[GGA-PBEsol] NiPtCo₂ (space group P4/mmm): lattice constant a = 3.579 Å, lattice constant c = 3.652 Å, density = 13.20 g/cm³, mean distance to the nearest neighbour = 2.530 Å
[HSE] SnCdK₂I₆ (space group R3), (0001) biaxial strain, ε = +1%: lattice constant a = 8.489 Å, lattice constant c = 20.93 Å, density = 4.084 g/cm³, mean distance to the nearest neighbour = 3.140 Å, shortest distance from Cd to its first shell of neighbours = 2.955 Å, longest distance from Cd to its first shell of neighbours = 3.121 Å
[HSE] AgCuY₂Se₄ (space group Pm): lattice constant a = 6.713 Å, lattice constant b = 4.141 Å, lattice constant c = 7.154 Å, density = 5.554 g/cm³, mean distance to the nearest neighbour = 2.629 Å
[r²SCAN] ZnIn₂SiO₄ (space group C2/m), (001) biaxial strain, ε = +4.5%: lattice constant a = 13.53 Å, lattice constant b = 3.005 Å, lattice constant c = 5.110 Å, density = 6.236 g/cm³, mean distance to the nearest neighbour = 1.976 Å, shortest distance from In to its first shell of neighbours = 2.287 Å
[HSE06+D3] Ga7AlSe5S3 (space group P3m1), at 1 GPa: lattice constant a = 3.671 Å, lattice constant c = 31.54 Å, density = 4.539 g/cm³, mean distance to the nearest neighbour = 2.399 Å, shortest distance from S to its first shell of neighbours = 2.349 Å, longest distance from S to its first shell of neighbours = 2.355 Å
[GGA-PBEsol] Fe₂B (space group I4/mcm), under 1.5 GPa pressure: lattice constant a = 4.979 Å, lattice constant c = 4.148 Å, density = 7.914 g/cm³, mean distance to the nearest neighbour = 2.110 Å, shortest distance from B to its first shell of neighbours = 2.074 Å, longest distance from B to its first shell of neighbours = 2.129 Å; vs observed: Fe2B (I4/mcm) at ambient pressure: a = 5.11 Å, density = 7.43 g/cm³
[GGA-PBEsol] Ba2DyBiO6 (space group Fm-3m), at 4 GPa: lattice constant a = 8.502 Å, density = 8.020 g/cm³, mean distance to the nearest neighbour = 2.289 Å; vs observed: Ba2DyBiO6 (ordered perovskite, Fm-3m) at ambient pressure: a = 8.583 Å
[GGA-PBEsol] Ni₃Rh₂ (space group Immm), (001) biaxial strain, ε = -0.75%: lattice constant a = 2.582 Å, lattice constant b = 3.484 Å, lattice constant c = 12.91 Å, density = 10.92 g/cm³, mean distance to the nearest neighbour = 2.515 Å, shortest distance from Ni to its first shell of neighbours = 2.494 Å
[r²SCAN] Lu₂NO (space group R-3m): lattice constant a = 3.326 Å, lattice constant c = 16.35 Å, density = 12.08 g/cm³, mean distance to the nearest neighbour = 2.338 Å
[GGA-PBEsol] HgMg₂Se₂Te (space group Cm): lattice constant a = 14.43 Å, lattice constant b = 4.376 Å, lattice constant c = 6.118 Å, density = 5.077 g/cm³, mean distance to the nearest neighbour = 2.618 Å, β of the conventional cell = 115.1 °
[r²SCAN] CrMoO6 (space group P4/mmm), at 2.5 GPa: lattice constant a = 3.702 Å, lattice constant c = 7.344 Å, density = 4.026 g/cm³, mean distance to the nearest neighbour = 1.826 Å, shortest distance from Mo to its first shell of neighbours = 1.851 Å, longest distance from Mo to its first shell of neighbours = 1.887 Å
[r²SCAN] SnAg₂Cu₃ (space group Amm2): lattice constant a = 3.970 Å, lattice constant b = 4.011 Å, lattice constant c = 11.51 Å, density = 9.516 g/cm³, mean distance to the nearest neighbour = 2.651 Å, shortest distance from Cu to its first shell of neighbours = 2.592 Å
[r2SCAN+D3(BJ)] ZrHf₄SSe₉ (space group P3m1): lattice constant a = 3.747 Å, lattice constant c = 30.84 Å, density = 6.856 g/cm³, mean distance to the nearest neighbour = 2.655 Å
[GGA-PBEsol] Bi₂O₃ (space group P31c): lattice constant a = 7.681 Å, lattice constant c = 6.000 Å, density = 10.10 g/cm³, mean distance to the nearest neighbour = 2.158 Å, shortest distance from Bi to its first shell of neighbours = 2.156 Å, longest distance from Bi to its first shell of neighbours = 2.450 Å; vs observed: Bi2O3 (α (bismite), P21/c): density = 9.37 g/cm³ (calculated from unit cell, X-ray density)
[HSE] IrBa₃O₆ (space group C2/m): lattice constant a = 10.47 Å, lattice constant b = 6.079 Å, lattice constant c = 6.298 Å, density = 6.943 g/cm³, mean distance to the nearest neighbour = 2.146 Å, β of the conventional cell = 123.3 °
[r²SCAN] Rh3IrAl4 (space group P4/mmm), at 2.5 GPa: lattice constant a = 2.969 Å, lattice constant c = 11.90 Å, density = 9.642 g/cm³, mean distance to the nearest neighbour = 2.569 Å, shortest distance from Rh to its first shell of neighbours = 2.565 Å, longest distance from Rh to its first shell of neighbours = 2.571 Å
[HSE] Al₂Ca₂O₅ (space group Ima2): lattice constant a = 14.38 Å, lattice constant b = 5.414 Å, lattice constant c = 5.235 Å, density = 3.490 g/cm³, mean distance to the nearest neighbour = 1.924 Å, shortest distance from O to its first shell of neighbours = 1.747 Å; vs observed: a = 14.469 Å (powder, Rietveld refinement, on the paper's own axes), density = 3480 kg/m³, or 3.48 g/cm³ (orthorhombic, prepared at 2500 MPa, X-ray density)
[HSE] distorted-rutile NbO₂ (space group I4₁/a), (001) biaxial strain, ε = +0.5%: lattice constant a = 13.78 Å, lattice constant c = 5.914 Å, density = 5.911 g/cm³, mean distance to the nearest neighbour = 1.951 Å, shortest distance from Nb to its first shell of neighbours = 1.918 Å, longest distance from Nb to its first shell of neighbours = 2.164 Å; vs observed: unstrained NbO2 (I41/a): density = 5.9 g/cm³ (X-ray); unstrained NbO2 (tetragonal, I41/a): a = 13.68, c = 5.97 Å
[r²SCAN] NbTi₂CrN₄ (space group I-4m2): lattice constant a = 4.280 Å, lattice constant c = 8.545 Å, density = 6.295 g/cm³, mean distance to the nearest neighbour = 2.102 Å
[HSE06+D3] C₂H₆Cl₅TaTe (space group Cmc2₁): lattice constant a = 8.265 Å, lattice constant b = 12.27 Å, lattice constant c = 10.95 Å, density = 3.085 g/cm³, mean distance to the nearest neighbour = 1.647 Å, shortest distance from Te to its first shell of neighbours = 2.122 Å; vs observed: a = 8.023, b = 11.998, c = 10.752 Å (100 K, diffraction, on the paper's own axes)
[r²SCAN] Ga₃B₃As₄Bi₂ (space group P3m1), uniaxially strained by +3% along [11-20]: lattice constant a = 3.875 Å, lattice constant c = 19.00 Å, density = 6.328 g/cm³, mean distance to the nearest neighbour = 2.270 Å, shortest distance from Ga to its first shell of neighbours = 2.406 Å, mean transverse strain = -0.594 %
[r²SCAN] Rh₃RuZr₂Hf₂ (space group Pm), 20% unlike-species pairs, Amm2 ordering: lattice constant a = 3.285 Å, lattice constant b = 4.396 Å, lattice constant c = 9.958 Å, density = 11.11 g/cm³, mean distance to the nearest neighbour = 2.685 Å
[r²SCAN] TaGeW₂Si₂ (space group Amm2), under 10 GPa pressure: lattice constant a = 3.311 Å, lattice constant b = 4.228 Å, lattice constant c = 12.32 Å, density = 13.05 g/cm³, mean distance to the nearest neighbour = 2.545 Å, shortest distance from Ge to its first shell of neighbours = 2.610 Å
[r²SCAN] ZrLaN₂ (space group R-3m): lattice constant a = 3.387 Å, lattice constant c = 17.65 Å, density = 7.332 g/cm³, mean distance to the nearest neighbour = 2.378 Å, shortest distance from La to its first shell of neighbours = 2.612 Å, longest distance from La to its first shell of neighbours = 2.612 Å